DFT results

Within PBE, ordered AlP0.75As0.25 (R3m) ([0001]–[11-20] shear strain: +4.5%) (remark: without LO-TO splitting) is found to have a highest zone-center phonon frequency of 447 cm⁻¹.
Within LDA, CsCl-type MgPd (remark: without LO-TO splitting) is found to have a highest zone-center phonon frequency of 255 cm⁻¹.
Within MACE-MPA-0 (machine-learned potential), AuIn intermetallic (P4/mmm) (+3% strain along [001], no Poisson relaxation) (remark: without LO-TO splitting) is found to have a highest zone-center phonon frequency of 72 cm⁻¹.
Within PBE+U, the tin vanadium manganese oxide Sn2VMn3O8 (C2/m) is found to have a net magnetic moment of 0.20 μB per atom.
PtSSe (Cm) was studied in rev-vdW-DF2, where its volume equals 20.1 Å³ per atom.
Within revPBE+D3(BJ), argutite (germanium(IV) oxide) (-1% (100) biaxial strain) is found to have an energy relative to the unstrained cell of 2.131 meV/atom and a mean in-plane stress, positive in tension of -3.489 GPa.
Within TPSS, wurtzite CdSe (P63mc) is found to have a volume of 29.8 Å³ per atom. Experimentally, it has a volume of 28.05 Å³/atom (diffraction).
Ca2La intermetallic (Fd-3m) was studied in PET-OMAD-S (machine-learned potential), where its volume equals 40.0 Å³ per atom.
Within PBE, stishovite (silicon(IV) oxide) (P4_2/mnm) is found to have a volume of 8.0 Å³ per atom. Experimentally, SiO2 (P42/mnm) has a volume of 7.76 Å³/atom (diffraction).
Within MACE-MPA-0 (machine-learned potential), ordered AlTa0.5Nb0.5O4 (I-4) is found to have a lowest optical phonon at the zone centre (negative if imaginary) of 154.7 cm⁻¹.
Within PBEsol, SnGeSi2O8 (Pm) (remark: doubtful: it includes the strain energy of another functional's geometry) is found to have a formation energy of -2.15 eV per atom.
MnCoP (Pnma) was studied in LDA (remark: doubtful: it includes the strain energy of another functional's geometry), where its formation energy equals -0.71 eV per atom.
the titanium vanadium silicide TiVSi2 (Cmmm) was studied in PBE, where its formation energy equals -0.40 eV per atom.
Within PBE, NaHSn2O5 (Cm) is found to have a formation energy of -1.37 eV per atom.
Within PBEsol, the titanium molybdenum aluminum carbide TiMo3Al2C2 (P3m1) is found to have a volume of 13.1 Å³ per atom.
ZrTaCoSi2 (I-4m2) (-2% biaxial strain in the (001) plane) was studied in PET-OMat-S (machine-learned potential), where its volume equals 15.4 Å³ per atom.
Within PBE, InN (P63/mmc) is found to have a density of 7.928 g/cm³, a mean distance to the nearest neighbour of 2.374 Å, a lattice constant a of 3.280 Å, a lattice constant c of 11.59 Å and a mean distance from the In site to its 6 nearest neighbours of 2.384 Å. As measured, InN (wurtzite, P63mc) has a density of 6.88 g/cm³ (300 K).
NbMoRuCo intermetallic (Pmmm) (+1.2% (001) biaxial strain) was studied in PBE (remark: doubtful), where its energy relative to the unstrained cell equals 2.928 meV/atom.
bismuth manganese trioxide (R3) was studied in optB86b-vdW (remark: not the ground state; doubtful: it includes the strain energy of another functional's geometry), where its formation energy equals -1.61 eV per atom.
V3Co (Pm-3n) (+0.8% biaxial strain in the (001) plane) was studied in PBEsol (remark: doubtful), where its density of states within about 0.2 eV of the Fermi level equals 0.774 states/eV per atom.
Within TASK, MoSSe (P6_3mc) is found to have a mean electron effective mass of 0.57 electron masses.
Within r²SCAN, the barium lead tin oxide BaPbSn2O6 (P4/mmm) is found to have a mean electron effective mass of 0.25 electron masses.
Within PBE, RuNiGeSi (P2_1/m) (+3% (010) biaxial strain) is found to have a volume of 14.2 Å³ per atom.
YNi5 intermetallic (P6/mmm) (+3% (0001) biaxial strain, out-of-plane dimension fixed) was studied in MACE-MPA-0 (machine-learned potential), where its energy relative to the unstrained cell equals 24.11 meV/atom and its mean in-plane stress, positive in tension equals 8.647 GPa.